Computed values

compound & space group & case & theory & remark & computed band gap [eV] & experimental value \\
\hline
orthorhombic Al1 As2 Ga2 Sb1 & No. 31 & - & HSE06@PBE & - & 1.30 & - \\
As4P3I3 & - & sheet & DFT (PBEsol) & - & 0.33 & - \\
scheelite lanthanum niobate & - & (001)-oriented surface, slab thickness = 5.9 Å & DFT (PBE) & - & 4.20 & bulk LaNbO4 (monoclinic fergusonite, C2/c): band gap 4.35 eV (powder, UV-vis diffuse reflectance) \\
chalcopyrite silver gallium sulfide & No. 122 & - & HSE06@PBE & - & 2.13 & band gap 2.69 eV (chalcopyrite, 300 K, direct) \\
monoclinic Ge8 Mo2 Ni1 Ti1 & No. 6 & - & DFT (PBE) & - & 0.00 & - \\
cubic In4 P1 Sb3 & No. 215 & - & revPBE+D3(BJ) & - & 0.00 & - \\
cubic H6 Mg2 Os1 & No. 225 & (111)-oriented surface, slab thickness = 15.3 Å & HSE06@PBE & - & 4.56 & - \\
trigonal In2 S1 Se1 & No. 156 & isolated sheet, 3 ML & HSE06@PBE & - & 1.52 & - \\
Heusler LiPd2Ge & Fm-3m & - & WC & - & 0.00 & band gap 0 eV (a metal, no gap) \\
monoclinic lead selenite & No. 11 & (001)-oriented surface, slab thickness = 19.2 Å & DFT (r2SCAN) & - & 3.74 & bulk PbSeO3 (P21/m): band gap 3.17 eV \\
cubic Ge1 Li2 Zn1 & No. 216 & - & DFT (r2SCAN) & - & 0.28 & - \\
orthorhombic As1 Ge1 Se1 & No. 52 & - & HSE06@PBE & - & 1.93 & - \\
monoclinic Au1 Cu2 Ni1 & No. 10 & - & DFT (PBEsol) & - & 0.00 & - \\
trigonal Al2 Ge2 S5 & No. 164 & isolated sheet, 1 monolayer & rev-vdW-DF2 & doubtful: the gap is so narrow that the bands may be crossed or inverted & 0.13 & - \\
1T-hafnium disulfide & - & isolated sheet, 1 monolayer & DFT (PBE) & - & 1.19 & bulk HfS2 (P-3m1): band gap 1.9 eV \\
vacancy-ordered double perovskite Cs2SnCl6 & Fm-3m & - & HSE06@PBE & - & 3.96 & optical gap 4.39 eV (powder, UV-vis absorption edge) \\
orthorhombic Ge1 Ir1 Pt1 Si1 & No. 31 & - & DFT (r2SCAN) & - & 0.00 & - \\
B1 lead telluride & - & (001)-oriented surface, slab thickness = 6.4 Å & DFT-LDA & - & 1.15 & bulk PbTe (cubic, Fm-3m): band gap 0.31 eV (298 K) \\
monoclinic Br2 Cl2 Ti1 & No. 3 & - & PBE+D3(BJ) & - & 1.70 & - \\
CaHgSb & P-62m & (10-10) surface, 20.7 Å film & PBE+D3 & - & 0.00 & - \\
monoclinic Li1 Sb1 Se2 & No. 8 & (010)-oriented surface, slab thickness = 8.4 Å & HSE06@PBE & - & 0.39 & - \\
monoclinic In6 S1 Se5 & No. 8 & - & HSE06@PBE & - & 0.97 & - \\
rock-salt yttrium nitride & - & (110)-oriented surface, slab thickness = 20.8 Å & HSE06@PBE & doubtful: the step to a band edge, which was taken from another method's bands, may not hold here & 1.11 & bulk YN (Fm-3m): band gap 1.5 eV \\
zinc-blende ZnS & F-43m & (110) surface, 3.8 Å film & HSE06+D3(BJ) & - & 3.99 & bulk ZnS (sphalerite, F-43m): band gap 3.6 eV \\
orthorhombic silver selenide & No. 63 & (100)-oriented surface, slab thickness = 6.8 Å & RPBE & - & 1.35 & bulk Ag2Se (P212121): band gap 0.2 eV (polycrystal) \\
rhombohedral Cu1 Ta1 & No. 166 & (11$\bar{2}$0)-oriented surface, slab thickness = 8.4 Å & DFT (PBE) & - & 0.00 & - \\
Pb2SSe & P2/m & (110) surface, 7.4 Å film & DFT-LDA & - & 0.71 & bulk PbS0.5Se0.5 (alloy, Fm-3m): band gap 0.33 eV (300 K) \\
chalcopyrite copper aluminum diselenide & - & - & PBE0+D3(BJ) & - & 2.76 & band gap 2.67 eV (direct) \\
monoclinic Ge3 Si1 & No. 12 & (110)-oriented surface, film thickness: 3.8 Å, termination: H & DFT (PBEsol) & - & 2.63 & - \\
α-lead(II) oxide & No. 129 & isolated sheet, 3 ML & r²SCAN+rVV10 & - & 1.96 & bulk PbO (litharge (α, tetragonal), P4/nmm): band gap 1.9 eV \\
monoclinic S3 Se1 Sn1 V1 & No. 11 & - & revPBE & - & 0.00 & - \\
orthorhombic Ge1 O4 Si1 & No. 65 & (100)-oriented surface, slab thickness = 12.3 Å & DFT (PBEsol) & - & 2.95 & - \\